{"compound": "rock-salt DyS", "method": "r²SCAN+rVV10", "cell volume per atom [Å3/atom]": 21}
{"compound": "CrS2", "space_group": "Pa-3", "method": "GGA-PBE", "cell volume per atom [Å3/atom]": 16}
{"compound": "Lu2YMg3", "space_group": "P4/mmm", "method": "r²SCAN", "cell volume per atom [Å3/atom]": 26}
{"compound": "ScPtP", "space_group": "P63mc", "method": "GGA-PBE", "cell volume per atom [Å3/atom]": 17}
{"compound": "PdSb", "space_group": "P213", "method": "r²SCAN", "cell volume per atom [Å3/atom]": 20, "experiment": "PdSb (P63/mmc): volume 20.10 Å³/atom (diffraction)"}
{"compound": "Na2Mg(CO3)2", "space_group": "R-3", "method": "HSE", "cell volume per atom [Å3/atom]": 11, "experiment": "volume 10.54 Å³/atom (diffraction)"}
{"compound": "K2NiMn2S4", "space_group": "C222", "method": "r²SCAN", "cell volume per atom [Å3/atom]": 23}
{"compound": "GeAs", "space_group": "C2/m", "method": "r²SCAN", "cell volume per atom [Å3/atom]": 25}
{"compound": "Na5Au(CO3)3", "space_group": "P-1", "method": "r²SCAN", "cell volume per atom [Å3/atom]": 13}
{"compound": "LaRu", "space_group": "Pm-3m", "method": "GGA-PBE", "cell volume per atom [Å3/atom]": 23}
{"compound": "Ca2CrRuO6", "space_group": "P21/m", "method": "r²SCAN+U", "cell volume per atom [Å3/atom]": 11}
{"compound": "ZrCrRh6C", "space_group": "F-43m", "method": "GGA-PBE", "cell volume per atom [Å3/atom]": 14}
{"compound": "TlBeBr4", "space_group": "P-3", "method": "r²SCAN+rVV10", "cell volume per atom [Å3/atom]": 28}
{"compound": "Pm4N2Se3", "space_group": "C2/m", "method": "r²SCAN+rVV10", "cell volume per atom [Å3/atom]": 25}
{"compound": "LiV2O4", "space_group": "Cm", "method": "r²SCAN", "cell volume per atom [Å3/atom]": 10, "experiment": "LiV2O4 (Fd-3m): volume 10.00 Å³/atom (295 K, diffraction)"}
{"compound": "KLi2LaBi2", "space_group": "P-3m1", "method": "r²SCAN", "cell volume per atom [Å3/atom]": 31}
{"compound": "LuV2Si2C", "space_group": "P4/mmm", "method": "r²SCAN", "cell volume per atom [Å3/atom]": 14}
{"compound": "CrBO3", "space_group": "C2/c", "method": "GGA-PBE", "cell volume per atom [Å3/atom]": 9, "experiment": "CrBO3 (R-3c): volume 8.59 Å³/atom (diffraction)"}
{"compound": "Rh4PbBiSb2", "space_group": "Pm", "system": "no spin", "method": "r²SCAN", "cell volume per atom [Å3/atom]": 20}
{"compound": "NiFe5O8", "space_group": "C2/m", "method": "r²SCAN+U", "cell volume per atom [Å3/atom]": 11}
{"compound": "VTc", "space_group": "Fd-3m", "method": "r²SCAN", "cell volume per atom [Å3/atom]": 14, "experiment": "VTc (Pm-3m): volume 13.84 Å³/atom (diffraction)"}
{"compound": "RhIrO4", "space_group": "P21/c", "method": "r²SCAN", "cell volume per atom [Å3/atom]": 10}
{"compound": "ScHf9Ir3Si", "space_group": "P63/mmc", "method": "r²SCAN", "cell volume per atom [Å3/atom]": 20}
{"compound": "Y2C", "space_group": "Fd-3m", "method": "r²SCAN+rVV10", "cell volume per atom [Å3/atom]": 23, "experiment": "Y2C (R-3m): volume 22.71 Å³/atom (diffraction)"}
{"compound": "LiTi2Al", "space_group": "Fm-3m", "method": "r²SCAN", "cell volume per atom [Å3/atom]": 16}
{"compound": "SbS2ClF6", "space_group": "Cm", "method": "rev-vdW-DF2", "cell volume per atom [Å3/atom]": 20}
{"compound": "Lu2CO", "space_group": "R-3m", "method": "r²SCAN", "cell volume per atom [Å3/atom]": 14}
{"compound": "BiAl2I7", "space_group": "P21/m", "method": "r²SCAN+D4", "cell volume per atom [Å3/atom]": 44}
{"compound": "V2MnGa", "space_group": "F-43m", "method": "GGA-PBE", "cell volume per atom [Å3/atom]": 13}
{"compound": "LiMoO2", "space_group": "P21/m", "method": "r²SCAN", "cell volume per atom [Å3/atom]": 9}
{"compound": "RbAu2SbP2", "space_group": "C2/c", "method": "r²SCAN+rVV10", "cell volume per atom [Å3/atom]": 25}
{"compound": "Ti4Fe5Co7", "space_group": "P-43m", "method": "r²SCAN", "cell volume per atom [Å3/atom]": 12}